Calculated properties

formula; symmetry; system; functional; result; measured
YSc2In2N5; Imm2; -; DFT-r2SCAN; "G_H 117.1 GPa; Young's modulus (Voigt–Reuss–Hill average) 291.4 GPa; Poisson's ratio (Voigt–Reuss–Hill average) 0.244; speed of sound (longitudinal, polycrystalline) 7.388 km s⁻¹; isotropic aggregate V_S 4.300 km s⁻¹"; -
CdZnSe2; R3m, No. 160; -; Stillinger-Weber (force field); "G_H 30.04 GPa; Young's modulus (Voigt–Reuss–Hill average) 77.27 GPa; relative total energy (P-4m2 phase taken as zero) 5.67 meV atom⁻¹"; -
CuAu-I ordered InGaAs2; -; -; MACE-MPA-0 (machine-learned potential); "G_H 24.60 GPa; Young's modulus (Voigt–Reuss–Hill average) 64.32 GPa; relative total energy (Cm phase taken as zero) 3.57 meV atom⁻¹; Poisson's ratio (Voigt–Reuss–Hill average) 0.307; Vickers hardness H_V from an empirical formula 3.715 GPa; speed of sound (longitudinal, polycrystalline) 4.131 km s⁻¹"; -
CsRbF2; P4/mmm, No. 123; -; DFT-PBE; "G_H 11.14 GPa; Young's modulus (Voigt–Reuss–Hill average) 28.73 GPa; elastic constant C11 36.98 GPa; elastic constant C12 18.94 GPa; elastic constant C13 12.35 GPa"; -
Ga3P2Sb; P3m1; on the lattice of In3P2Sb; DFT-r2SCAN; "G_H 28.57 GPa; Young's modulus (Voigt–Reuss–Hill average) 57.14 GPa; elastic constant C11 56.68 GPa; elastic constant C12 3.66 GPa; elastic constant C13 -3.22 GPa; elastic constant C33 63.61 GPa"; -
mercury dihydride; P4_2/mnm, No. 136; -; PET-MAD-S 1.6 (machine-learned potential); "G_H 2.78 GPa; Young's modulus (Voigt–Reuss–Hill average) 7.19 GPa; elastic constant C11 5.78 GPa; elastic constant C12 4.75 GPa; elastic constant C13 6.11 GPa; elastic constant C33 12.41 GPa"; -
Cu2PtNi; R3m, No. 160; -; EAM (force field); "G_H 47.72 GPa; Young's modulus (Voigt–Reuss–Hill average) 128.7 GPa; elastic constant C11 224.3 GPa; elastic constant C12 113.6 GPa; elastic constant C13 90.25 GPa; elastic constant C33 240.5 GPa"; -
face-centered cubic ruthenium; -; -; GFN1-xTB (tight binding); "G_H 152.3 GPa; Young's modulus (Voigt–Reuss–Hill average) 370.0 GPa; elastic constant C11 349.0 GPa; elastic constant C12 149.4 GPa; elastic constant C44 202.3 GPa; Poisson's ratio (Voigt–Reuss–Hill average) 0.214"; "Ru (P63/mmc): shear modulus 172 GPa; Ru (cph, P63/mmc): Young's modulus 417 GPa; Ru (hcp, P63/mmc): Poisson's ratio 0.25"
Rb2SeBr6; Fm-3m, No. 225; -; DFT-r2SCAN; "G_H 7.59 GPa; Young's modulus (Voigt–Reuss–Hill average) 19.25 GPa; elastic constant C11 21.07 GPa; elastic constant C12 10.24 GPa; elastic constant C44 9.51 GPa"; -
ruthenium diselenide; Pnnm, No. 58; -; PET-MAD-S 1.6 (machine-learned potential); "G_H 91.04 GPa; Young's modulus (Voigt–Reuss–Hill average) 223.2 GPa"; -
magnesium cobaltite; Pmmn, No. 59; -; DFT-r2SCAN; "G_H 55.68 GPa; Young's modulus (Voigt–Reuss–Hill average) 151.1 GPa; Poisson's ratio (Voigt–Reuss–Hill average) 0.357; speed of sound (longitudinal, polycrystalline) 6.966 km s⁻¹; isotropic aggregate V_S 3.284 km s⁻¹"; -
Ni3Ga; Pm-3m, No. 221; -; CHGNet 0.3.0 (machine-learned potential); "G_H 34.61 GPa; Young's modulus (Voigt–Reuss–Hill average) 97.46 GPa; elastic constant C11 200.3 GPa; elastic constant C12 164.1 GPa; elastic constant C44 53.39 GPa; Poisson's ratio (Voigt–Reuss–Hill average) 0.408"; C11 191.1 GPa (rectangular parallelepiped resonance), C12 123.2 GPa (rectangular parallelepiped resonance), C44 107.5 GPa (rectangular parallelepiped resonance)
Zn3STe2; P3m1; -; PET-OMAD-S+D3(BJ) (machine-learned potential); "G_H 25.64 GPa; Young's modulus (Voigt–Reuss–Hill average) 67.36 GPa; elastic constant C11 100.5 GPa; elastic constant C12 41.47 GPa; elastic constant C13 36.59 GPa; elastic constant C33 111.8 GPa"; -
CdSb2; Pna21; -; vdW-DF-C09; "G_H 14.55 GPa; Young's modulus (Voigt–Reuss–Hill average) 39.22 GPa; Poisson's ratio (Voigt–Reuss–Hill average) 0.348; speed of sound (longitudinal, polycrystalline) 3.333 km s⁻¹; isotropic aggregate V_S 1.609 km s⁻¹"; -
rock-salt indium nitride; -; -; DFT (LDA); "G_H 109.3 GPa; Young's modulus (Voigt–Reuss–Hill average) 273.0 GPa; elastic constant C11 300.0 GPa; elastic constant C12 121.8 GPa; elastic constant C44 125.3 GPa"; -
PbSnO2Se; P4/mmm; -; SevenNet-l3i5 (machine-learned potential); "G_H 39.49 GPa; Young's modulus (Voigt–Reuss–Hill average) 101.9 GPa; elastic constant C11 185.8 GPa; elastic constant C12 80.53 GPa; elastic constant C13 32.33 GPa; elastic constant C33 109.3 GPa"; -